First-principles data

| formula | space group | case | functional | remark | result | experiment |
|---|---|---|---|---|---|---|
| Si2 Sn1 | No. 156 | - | PBEsol | - | bulk modulus 68 GPa | - |
| WC | Cmcm | on the lattice of WB | optB86b-vdW | - | electronic density of states near the Fermi level (within about 0.2 eV) 0.443 states/eV per atom; average v_F 6.221 10⁵ m/s | - |
| Na2PdC2 | P-3m1 | +2.4% biaxial strain in the (0001) plane | GLLB-SC | - | calculated band gap 2.24 eV | unstrained Na2PdC2 (P-3m1): smallest direct gap 2.09 eV (powder, diffuse reflectance) |
| Al4 As2 Ga3 P5 | No. 160 | - | PW91 | - | E_f -0.54 eV per atom | - |
| Nb2 S1 Se7 Ta2 | - | freestanding sheet | WC | - | electronic density of states near the Fermi level (within about 0.2 eV) 0.580 states/eV per atom | - |
| Ge3C2 | Cm | - | PBE | - | mean atomic volume 14.2 Å³/atom | - |
| AuBe5-type ZrNi5 | F-43m | -0.8% biaxial strain in the (111) plane | PBE | - | cell length a 6.682 angstrom; density 8.565 g/cc; average distance from each atom to its closest neighbor 2.479 angstrom; shortest Ni–X distance (X in the first shell) 2.334 angstrom; longest Ni bond length in the first coordination shell 2.918 angstrom; strain component in the direction normal to (111) 0.636 % | unstrained ZrNi5 (F-43m): a = 6.708 Å (powder, X-ray diffraction) |
| Cd1 Na2 O4 Pb1 | No. 119 | at 3 GPa | PBEsol | - | bulk modulus 100 GPa | - |
| NbWAsP3 | Cm | - | PET-OMAD-S (machine-learned potential) | without LO-TO splitting | highest optical phonon frequency at Γ 415 cm⁻¹ | - |
| S1 Se1 Zr1 | - | freestanding sheet | r2SCAN | doubtful | ionization energy 6.04 eV | - |
| Hf1 Li2 O6 W1 | No. 5 | under uniaxial strain of -0.8% in the [001] direction | HSE06@PBE | - | calculated E_g (direct) 5.292 eV | - |
| Co1 Cu3 Mn1 Pd3 | No. 115 | - | PBE | - | density 9.529 g/cc; average distance from each atom to its closest neighbor 2.623 angstrom; cell length a 3.800 angstrom; c 7.528 angstrom; avg. NN distance at the Cu site (12 neighbors) 2.663 angstrom | - |
| TaWMo6 | Pm | +0.5% biaxial strain in the (001) plane | EAM (force field) | - | ΔE vs. the undeformed cell 1.098 meV per atom; mean in-plane stress σ_∥ (positive = tensile) 2.193 GPa | - |
| Co3 Ni2 Si10 | No. 166 | biaxially strained by -1.5% in the (11-20) plane | PET-OMat-S (machine-learned potential) | - | ΔE vs. the undeformed cell 4.670 meV per atom; mean in-plane stress σ_∥ (positive = tensile) -4.086 GPa | - |
| Be1 Pb1 S2 | No. 156 | - | PBEsol | - | calculated E_g (direct) 0.795 eV | - |
| Nb1 O4 Sc1 | No. 65 | biaxially strained by -1.2% in the (010) plane | PBE | - | longest Nb bond length in the first coordination shell 2.017 angstrom; strain component in the direction normal to (010) 0.572 % | - |
| ordered Sn0.5Ge0.5Se | No. 166 | under uniaxial strain of +2.4% in the [11-20] direction | PET-OMat-S (machine-learned potential) | without LO-TO splitting | highest optical phonon frequency at Γ 147 cm⁻¹ | - |
| Fe3 Mn1 | No. 123 | - | rSCAN | - | electronic density of states near the Fermi level (within about 0.2 eV) 1.046 states/eV per atom; average v_F 3.119 10⁵ m/s; spin polarization near the Fermi level -34.32 %; largest on-site spin moment 3.023 Bohr magnetons | - |
| Al3SbAs2 | P3m1 | -3% biaxial strain in the (0001) plane | PBE | - | electron effective mass 0.32 m₀ | - |
| Al1 Au1 S1 Se1 | No. 25 | - | optB88-vdW | - | E_f -0.37 eV per atom | - |
| Sn1 Te4 V1 | No. 164 | - | WC | doubtful: it includes the strain energy of another functional's geometry | E_f -0.16 eV per atom | - |
| In4AlSbAs6 | C222 | - | PBE | - | density 5.001 g/cc; average distance from each atom to its closest neighbor 2.611 angstrom; cell length a 6.194 angstrom; lattice constant b 18.26 angstrom; c 6.208 angstrom; avg. NN distance at the Sb site (4 neighbors) 2.806 angstrom | - |
| ordered AlSb0.5As0.5 | No. 156 | - | r2SCAN+rVV10 | - | calculated E_g (direct) 0.748 eV | - |
| In2 O4 Zn1 | No. 62 | under uniaxial strain of +2.4% in the [100] direction | LDA | - | calculated band gap 0.56 eV | - |